Simulation summary

When orthorhombic MgGeN2 is calculated with HSE06, the computed minimum direct band gap is 4.14 eV and the computed band gap including spin-orbit coupling is 4.14 eV. Experimentally, MgGeN2 (Pna21) has a band gap of 4.28 eV (film, optical transmittance).

When ZnAlAsS (R3m) is calculated with r2SCAN, the computed minimum direct band gap is 1.82 eV.

When SrCuScTe3 (Cmcm) is calculated with HSE06, the computed minimum direct band gap is 1.22 eV.

We ran r2SCAN0 on K3Lu(PO4)2 (P-3) and found that its computed minimum direct band gap is 8.10 eV, its ρ_calc is 3.94 g/cm³ and its energy above the lowest-energy combination of other phases is -39 meV per atom.

When Y3VO6 (Ia-3) is calculated with r2SCAN+U+rVV10, the computed minimum direct band gap is 1.52 eV and the computed band gap including spin-orbit coupling is 1.52 eV.

When monoclinic Lu4Al2O9 is calculated with HSE06, the computed minimum direct band gap is 5.79 eV.

We ran HSE06 on Cd4BeIn2Te8 (I-4m2) and found that its computed minimum direct band gap is 1.50 eV.

When In3AsS3 (R3m) is calculated with HSE06, the computed minimum direct band gap is 1.73 eV.

When Ag2HgGeTe4 (I-4) is calculated with r2SCAN, the computed minimum direct band gap is 0.09 eV.

When Ca4TiN4 (P-1) is calculated with HSE06+D3, the computed minimum direct band gap is 2.78 eV, the ρ_calc is 3.26 g/cm³ and the energy above the lowest-energy combination of other phases is -53 meV per atom.

We ran r2SCAN0 on Y4Al2O9 (P21/c) and found that its computed minimum direct band gap is 7.22 eV, its computed band gap including spin-orbit coupling is 7.17 eV, its ρ_calc is 4.57 g/cm³ and its energy above the lowest-energy combination of other phases is 22 meV per atom. When Y4Al2O9 (P21/c) is measured, the density is 4.497 g/cm³ (ceramic, 99.5% dense, spark plasma sintered at 1800 C, Archimedes).

We ran r2SCAN+U on CoSn(PO4)2 (P21/m) and found that its computed minimum direct band gap is 2.73 eV.

We ran HSE06+D3 on AgCuCdSiSe4 (I-4) and found that its computed minimum direct band gap is 1.54 eV, its computed band gap including spin-orbit coupling is 1.47 eV, its ρ_calc is 5.64 g/cm³ and its energy above the lowest-energy combination of other phases is 15 meV per atom.

We ran HSE06 on Y3CuSnSe7 (P63) and found that its computed minimum direct band gap is 1.96 eV.

We ran HSE06 on CaHfO3 (R3c) and found that its computed minimum direct band gap is 6.41 eV.

When LiPrO2 (P21/c) is calculated with HSE06 (remark: 4f levels left out), the computed minimum direct band gap is 5.31 eV.

We ran HSE06+D3 on (CH3NH3)2CdBr4 (Cmce) and found that its computed minimum direct band gap is 3.92 eV, its ρ_calc is 2.76 g/cm³ and its energy above the lowest-energy combination of other phases is 52 meV per atom.

We ran HSE06 on SbF3 (Ama2) and found that its computed minimum direct band gap is 6.11 eV.

When ZnAlAsSe (R3m) is calculated with HSE06, the computed minimum direct band gap is 2.43 eV.

We ran HSE06 on CuAuS (Cmcm) and found that its computed minimum direct band gap is 1.90 eV, its ρ_calc is 7.55 g/cm³ and its energy above the lowest-energy combination of other phases is 13 meV per atom.

When Sb3O4F (P2/c) is calculated with r2SCAN, the computed minimum direct band gap is 3.27 eV.

We ran HSE06 on Bi2S3 (R-3m) and found that its computed minimum direct band gap is 1.34 eV. In the lab, Bi2S3 (Pnma) shows a smallest direct gap of 1.7 eV (electrodeposited film).

We ran HSE06 on LiMoS2 (P-1) and found that its computed minimum direct band gap is 1.63 eV.

When In2SiO5 (C2/c) is calculated with PBE0, the computed minimum direct band gap is 4.27 eV, the ρ_calc is 5.63 g/cm³ and the energy above the lowest-energy combination of other phases is 17 meV per atom.

We ran HSE06 on Pb2SeS (R-3m) and found that its computed minimum direct band gap is 0.76 eV. In experiments on PbS0.5Se0.5 (alloy, Fm-3m), the band gap is 0.33 eV (300 K).

When AgMgGaTe3 (Cc) is calculated with r2SCAN+rVV10, the computed minimum direct band gap is 1.17 eV.

We ran HSE06 on CdSiAsP (I212121) and found that its computed minimum direct band gap is 1.85 eV and its computed band gap including spin-orbit coupling is 1.82 eV.

We ran HSE06 on MgZrN2 (R-3m) and found that its computed minimum direct band gap is 3.18 eV.

We ran HSEsol on ordered Cd0.25Zn0.75Se (P-43m) and found that its computed minimum direct band gap is 2.04 eV, its computed band gap including spin-orbit coupling is 1.90 eV, its ρ_calc is 5.48 g/cm³ and its energy above the lowest-energy combination of other phases is 12 meV per atom. Experiment gives Cd0.25Zn0.75Se (alloy, F-43m) a band gap of 2.46 eV (film, 15 K, photoluminescence).

When KMgBi (P4/nmm) is calculated with HSE06, the computed minimum direct band gap is 0.98 eV. When it is measured, the band gap is 0.02 eV (single crystal, 5.2 K, scanning tunnelling spectroscopy).

We ran HSE06 on GdSbTe3 (R3m) and found that its computed minimum direct band gap is 1.10 eV and its computed band gap including spin-orbit coupling is 0.61 eV.

We ran PBEsol on sinoite (Si2ON2) and found that its computed minimum direct band gap is 4.94 eV.